Simulation summary

According to r2SCAN+U, CrFe3O6 in R32, No. 155 has a magnetic moment of 0.00 μB per atom.
At the HSE06 level, Ti2ZrS6 in P2_1/m, No. 11 shows a calculated VBM–CBM gap of 0.96 eV.
At the r2SCAN linear response, Monte Carlo level, CdFeOCl3 in P2/m (transition: Néel) shows a linear-response Néel temperature TN of 463 K.
At the DD-r2SCANH with spin-orbit coupling level, Ga2BaTe4 in I422, No. 97 shows a smallest vertical gap relative to the band gap Eg, both from DD-r2SCANH of 0.60 eV.
According to r2SCAN+U, VNiF8 in C2/m, No. 12 has a density ρ of 3.59 g cm⁻³ and an energy relative to competing phases of 110 meV atom⁻¹.
According to mBJ, Ac2HAsO2 in Imm2, No. 44 has a calculated Eg (mBJ) of 1.40 eV.
According to r2SCAN, Al3ZnBa2Si4 in P-4m2, No. 115 (non-spin-polarized) has a B0 of 42 GPa.
According to r2SCAN, ScOF in P213 has a V/N of 11.5 A^3/atom. In experiments on ScOF (P21/c), the volume is 11.46 Å³/atom (diffraction).
According to r2SCAN, Mn5GeSb2 in P2_1/m, No. 11 (remark: the magnetic order is undecided) has a magnetic moment of 0.00 μB per atom.
At the r2SCAN level, LaPtZn in Pnma shows a shear elastic modulus of 19 GPa and a Young's modulus (Y) of 53 GPa.
At the PBE level, LuI3 in R-3 shows a density ρ of 4.75 g cm⁻³, an energy relative to competing phases of -317 meV atom⁻¹ and a crystal binding energy relative to isolated atoms of 3.39 eV per atom. In the lab, LuI3 (R-3) shows a density of 5.68 g/cm³.
According to vdW-DF3-opt2, Bi2ScGaO6 in R3 has a formation energy per atom of -2.11 eV per atom.
According to r2SCAN, MnCe2N3 in Immm, No. 71 has a maximum local magnetic moment of 2.58 μB, a magnetization of 0.00 T, an abs((N_↑ − N_↓)/(N_↑ + N_↓)) at EF of 0.0 % and an energetic preference for ferromagnetism over the lowest-lying alternative ordering of -124 meV per magnetic atom.
At the r2SCAN+rVV10 level, AlCoSi in F-43m, No. 216 shows a V/N of 13.4 A^3/atom.
At the constrained RPA (on r2SCAN's bands without spin) level, K2AgF4 in P21/c (bands: r2scan) shows an on-site Coulomb repulsion U in the frontier d bands from constrained RPA of 5.0 eV, a correlation strength U/W of the frontier d bands from constrained RPA of 36.89 and an energy cost of moving an electron between two ions divided by the hopping broadening of its orbitals of 46.73.
According to r2SCAN, UNi2H6 in P6/mmm (no spin) has a density ρ of 9.20 g cm⁻³, a crystal binding energy relative to isolated atoms of 3.37 eV per atom and a density of states at the Fermi level of 0.803 per eV per atom.
At the r2SCAN+U level, CoSrCs2O4 in P2_1/m, No. 11 shows a density ρ of 4.69 g cm⁻³ and an energy relative to competing phases of 8 meV atom⁻¹.
According to r2SCAN, In2MgS4 in P3m1, No. 156 has a calculated minimum direct band gap of 0.27 eV.
According to HSE06, CdRbClF2 in P4mm, No. 99 has a magnetic moment of 0.00 μB per atom.
At the PBE level, CuLi3S2 in Ibam, No. 72 shows a density ρ of 2.53 g cm⁻³, an energy relative to competing phases of -4 meV atom⁻¹ and a crystal binding energy relative to isolated atoms of 3.47 eV per atom.
According to HSE06, RbBa2Ta3O10 in I4mm has a calculated VBM–CBM gap of 3.29 eV.
According to HSE06, Al5AgSe8 in P-42m, No. 111 has a calculated VBM–CBM gap of 2.23 eV.
According to RPBE, Ta6Ni2C3S6 in P-3m1, No. 164 (compare: mixture) has a volume V from the Hammer–Hansen–Nørskov functional (RPBE) of 16.08 A^3/atom and a RPBE enthalpy of formation ΔHf at 0 K of -0.734 eV per atom.
According to r2SCAN, Ra2FeGeO6 in P21 has a magnetic moment of 0.00 μB per atom.
According to PBE, ordered Ba0.5Ca0.5Fe2O4 in P-31m, No. 162 has a maximum local magnetic moment of 3.17 μB, a magnetization of 0.00 T and an energetic preference for ferromagnetism over the lowest-lying alternative ordering of -651 meV per magnetic atom.
According to r2SCAN+rVV10, rutile-type IrO2 has a maximum spin polarization of the current over all directions of 0.0 %, a largest altermagnetic splitting between spin-up and spin-down bands of 0.00 eV and an average AM spin splitting of 0.000 eV.
According to r2SCAN, BiSnK2 in Pbcm, No. 57 has a magnetic moment of 0.00 μB per atom.
At the r2SCAN level, antiperovskite La3AlN in Pm-3m shows a density ρ of 5.73 g cm⁻³, an energy relative to competing phases of -65 meV atom⁻¹, a crystal binding energy relative to isolated atoms of 4.92 eV per atom and a density of states at the Fermi level of 0.46 per eV per atom.
According to r2SCAN, Rh4La13Sb9Te4 in R3, No. 146 has a V/N of 31.9 A^3/atom.
At the r2SCAN+U level, MnCuP2O7 in C2, No. 5 shows a maximum local magnetic moment of 4.10 μB, a magnetization of 0.00 T and an energetic preference for ferromagnetism over the lowest-lying alternative ordering of -28 meV per magnetic atom.
According to r2SCAN, NaLiBe2N2 in Aea2 has a V/N of 10.8 A^3/atom.
At the HSE06 level, ordered Cs0.5Na2.5P in P3m1, No. 156 shows an electronic band gap at the HSE06 level of 0.56 eV.